formula & symmetry & case & functional & result & expt. \\
\hline
CsAgAsCl$_6$ & #5 & +0.5% uniaxial strain along [001] & r2SCAN & lattice constant a 7.069 Å; lattice constant b 11.43 Å; lattice constant c 7.574 Å; density 2.874 g/cm³; mean distance to the nearest neighbour 2.516 Å; shortest distance from Ag to its first shell of neighbours 2.449 Å & - \\
ordered Cd$_{0.5}$Zn$_{0.5}$S & #186 & - & r2SCAN & lattice constant a 3.967 Å; lattice constant c 13.14 Å; density 4.486 g/cm³; mean distance to the nearest neighbour 2.385 Å; shortest distance from Cd to another atom 2.504 Å & - \\
MgHg4SeTe4 & Imm2 & - & r2SCAN & lattice constant a 4.585 Å; lattice constant b 4.595 Å; lattice constant c 31.98 Å; density 6.980 g/cm³; mean distance to the nearest neighbour 2.774 Å & - \\
CsSrH2F & P4/mmm & at 0.5 GPa & r2SCAN & lattice constant a 4.807 Å; lattice constant c 4.753 Å; density 3.651 g/cm³; mean distance to the nearest neighbour 2.588 Å; shortest distance from H to its first shell of neighbours 2.404 Å; longest distance from H to its first shell of neighbours 2.404 Å & - \\
RbMoTeO$_6$ & #149 & - & r2SCAN & lattice constant a 5.330 Å; lattice constant c 6.180 Å; density 4.423 g/cm³; mean distance to the nearest neighbour 2.062 Å & - \\
NiCu$_2$Al$_3$ & #164 & - & r2SCAN & lattice constant a 4.130 Å; lattice constant c 5.056 Å; density 5.932 g/cm³; mean distance to the nearest neighbour 2.503 Å & - \\
Ge2Si3 & Cm & - & r2SCAN & lattice constant a 12.96 Å; lattice constant b 3.910 Å; lattice constant c 9.572 Å; density 3.611 g/cm³; mean distance to the nearest neighbour 2.374 Å; β of the conventional cell 119.5 ° & - \\
Sc2ZrN2 & R-3m & - & PBEsol & lattice constant a 3.211 Å; lattice constant c 23.71 Å; density 4.920 g/cm³; mean distance to the nearest neighbour 2.202 Å & - \\
ScGaAlN3 & Imm2 & - & PBEsol & lattice constant a 3.001 Å; lattice constant b 4.342 Å; lattice constant c 8.953 Å; density 5.229 g/cm³; mean distance to the nearest neighbour 2.068 Å; shortest distance from N to its first shell of neighbours 2.032 Å & - \\
Sr$_2$Ge & #225 & -1% uniaxial strain along [111] & r2SCAN & lattice constant a 7.638 Å; density 3.696 g/cm³; mean distance to the nearest neighbour 3.284 Å; shortest distance from Ge to its first shell of neighbours 3.284 Å; longest distance from Ge to its first shell of neighbours 3.315 Å; mean transverse strain 0.289 % & - \\
BaCu$_3$O$_4$ & #65 & - & r2SCAN & lattice constant a 5.508 Å; lattice constant b 10.97 Å; lattice constant c 3.954 Å; density 5.446 g/cm³; mean distance to the nearest neighbour 2.029 Å; mean distance from Cu to its 4 nearest neighbours 1.927 Å & a = 5.5, b = 10.98 Å (X-ray diffraction, on the paper's own axes) \\
TaNbRu & #107 & - & r2SCAN & lattice constant a 3.190 Å; lattice constant c 9.735 Å; density 12.57 g/cm³; mean distance to the nearest neighbour 2.754 Å & - \\
ordered Cd$_{0.75}$Zn$_{0.25}$S & #215 & at 6 GPa & r2SCAN & lattice constant a 5.610 Å; density 4.994 g/cm³; mean distance to the nearest neighbour 2.361 Å; shortest distance from Zn to its first shell of neighbours 2.291 Å; longest distance from Zn to its first shell of neighbours 2.291 Å; change in volume -7.457 % & - \\
2H-WSe2 & P63/mmc & +4.5% biaxial strain in the (0001) plane & r²SCAN+rVV10 & lattice constant a 3.448 Å; lattice constant c 12.90 Å; density 8.547 g/cm³; mean distance to the nearest neighbour 2.564 Å; shortest distance from Se to its first shell of neighbours 2.564 Å; longest distance from Se to its first shell of neighbours 2.564 Å & unstrained WSe2 (2H, P63/mmc): a = 3.286 Å; unstrained WSe2 (hexagonal, P63/mmc): density = 9 g/cm³ \\
Gd$_2$Si$_2$O$_7$ & #12 & at 20 GPa & PBEsol & lattice constant a 6.857 Å; lattice constant b 7.919 Å; lattice constant c 4.617 Å; density 6.452 g/cm³; mean distance to the nearest neighbour 1.711 Å; shortest distance from O to its first shell of neighbours 1.586 Å & Gd2Si2O7 (phase not stated) at ambient pressure: density = 5.34 g/cm³ \\
MgZr$_2$Rh & #99 & at 3 GPa & r2SCAN & lattice constant a 3.228 Å; lattice constant c 7.331 Å; density 6.731 g/cm³; mean distance to the nearest neighbour 2.830 Å; shortest distance from Rh to its first shell of neighbours 2.737 Å; longest distance from Rh to its first shell of neighbours 2.756 Å & - \\
B4 MgSe & - & +1.5% biaxial strain in the (11-20) plane & r2SCAN & lattice constant a 4.255 Å; lattice constant c 6.916 Å; density 3.210 g/cm³; mean distance to the nearest neighbour 2.583 Å; shortest distance from Mg to its first shell of neighbours 2.583 Å; longest distance from Mg to its first shell of neighbours 2.599 Å & unstrained MgSe (cubic): density = 4.2 g/cm³; unstrained MgSe (hexagonal, P63mc): a = 4.145, c = 6.723 Å \\
MgGa2SiN4 & I-42m & -1.5% biaxial strain in the (001) plane & r2SCAN & lattice constant a 4.472 Å; lattice constant c 8.671 Å; density 4.747 g/cm³; mean distance to the nearest neighbour 1.836 Å; shortest distance from Si to its first shell of neighbours 1.749 Å; longest distance from Si to its first shell of neighbours 1.749 Å & - \\
K2MgH3F & Immm & +2% biaxial strain in the (001) plane & r2SCAN & lattice constant a 4.062 Å; lattice constant b 4.140 Å; lattice constant c 13.27 Å; density 1.853 g/cm³; mean distance to the nearest neighbour 2.224 Å; shortest distance from K to its first shell of neighbours 2.771 Å & - \\
La$_2$PtPdP$_2$ & #187 & +1% biaxial strain in the (0001) plane & r2SCAN & lattice constant a 4.291 Å; lattice constant c 8.057 Å; density 8.289 g/cm³; mean distance to the nearest neighbour 2.715 Å; shortest distance from Pt to its first shell of neighbours 2.477 Å; longest distance from Pt to its first shell of neighbours 2.477 Å & - \\
TiTaSb & I4/mmm & - & r2SCAN & lattice constant a 4.035 Å; lattice constant c 14.33 Å; density 9.982 g/cm³; mean distance to the nearest neighbour 2.813 Å & - \\
InGa$_3$Sb$_3$As & #25 & +0.75% uniaxial strain along [100] & r2SCAN & lattice constant a 4.360 Å; lattice constant b 8.700 Å; lattice constant c 6.082 Å; density 5.500 g/cm³; mean distance to the nearest neighbour 2.603 Å; shortest distance from As to its first shell of neighbours 2.500 Å & - \\
SrCo$_3$Al$_2$ & #191 & - & r2SCAN & lattice constant a 5.499 Å; lattice constant c 3.761 Å; density 5.369 g/cm³; mean distance to the nearest neighbour 2.580 Å; mean distance from Al to its 6 nearest neighbours 2.461 Å & - \\
Ga2Te5 & I4/m & - & r2SCAN & lattice constant a 8.148 Å; lattice constant c 6.919 Å; density 5.620 g/cm³; mean distance to the nearest neighbour 2.707 Å; shortest distance from Ga to its first shell of neighbours 2.651 Å; longest distance from Ga to its first shell of neighbours 2.651 Å & a = 7.913, c = 6.848 Å (tetragonal), density = 5.85 g/cm³ (tetragonal, single crystal, directly measured density) \\